Calculated properties

Crystal & Space group & System & Functional & Remark & Ionization potential [eV] & experiment \\
\hline
Cs$_{2}$GeCl$_{6}$ (cesium hexachlorogermanate) & - & slab model of the (111) surface, about 11 Å thick, with Ag for the outermost Cs & LDA & - & 7.39 & - \\
Al3P2As & Pmn21 & (100) surface, 5.9 Å film & LDA & - & 5.56 & - \\
ordered Ga$_{0.5}$Al$_{0.5}$As & P3m1, No. 156 & (11$\bar{2}$0) facet, 16.0 Å film & r2SCAN & - & 5.36 & - \\
Pb4SeS3 & - & sheet & PBE & doubtful & 4.46 & - \\
Al3 As6 Ga2 In1 & Cm, No. 8 & (010) facet, 6.1 Å film & HSE06@PBE & - & 5.58 & - \\
Sb$_{2}$Se$_{3}$ (antimony triselenide) & Pnma, No. 62 & 2D sheet, 2 layers & PBEsol+D3(BJ) & - & 5.07 & Sb2Se3 (orthorhombic, Pbnm setting, Pnma): ionisation energy 5.13 eV ((100) face, XPS valence band edge and secondary electron cut-off) \\
ordered MoSe$_{0.5}$S$_{1.5}$ & Cm, No. 8 & 2D sheet, 2 layers & rev-vdW-DF2 & doubtful & 5.52 & - \\
NaCrSe2 & R-3m & (11-20) surface, 7.6 Å film & r2SCAN & - & 4.58 & - \\
thallium indium disulfide-II & - & (11$\bar{2}$0) facet, 5.8 Å film & PBEsol & - & 4.84 & - \\
Al2 As1 Bi1 & P3m1, No. 156 & (11$\bar{2}$0) facet, 6.4 Å film & PBE & - & 4.53 & - \\
AlSb (aluminum antimonide) & F$\bar{4}$3m, No. 216 & (110) facet, 8.7 Å film & HSE06+D3(BJ) & - & 5.30 & ionisation energy 5.22 eV (single crystal, (110) face, 2e+17 carriers per cm³, 300 K, p-type, photoemission threshold) \\
rock-salt cesium bromide & - & (001) facet, 7.2 Å film & HSE06 & - & 6.39 & CsBr (Pm-3m): ionisation energy 7.29 eV (photoelectric threshold) \\
black arsenic & - & 2D sheet, 1 layer & LDA & - & 4.12 & - \\
BiSbSe3 & R3m & sheet, 2 layers & LDA & - & 5.68 & - \\
ordered MgS$_{0.5}$Te$_{0.5}$ & Cm, No. 8 & (010) facet, 10.8 Å film & HSE06 & - & 6.17 & - \\
Ag$_{2}$S (silver sulphide) & P4$_{3}$2$_{1}$2, No. 96 & (100) facet, 8.9 Å film & r²SCAN+SOC & - & 5.67 & - \\